U3ReO12 in Im-3m / HSE06 hybrid DFT (remark: doubtful) / theoretical band-gap energy: 0.00 eV
ordered Ta2Ge0.5Si0.5 in No. 124 / HSE06 hybrid DFT / theoretical band-gap energy: 0.00 eV
BaY2NiO5(100) surface in No. 71, slab thickness = 7.5 Å / HSE06 hybrid DFT (remark: not the ground state; doubtful: two programs disagree under PBEsol) / theoretical band-gap energy: 3.34 eV; vs measured: bulk BaY2NiO5 (Immm): band gap = 2.3 eV (photoemission and inverse photoemission)
MnCuGa(11-20) surface in No. 187, slab thickness = 10.2 Å / HSEsol / theoretical band-gap energy: 0.00 eV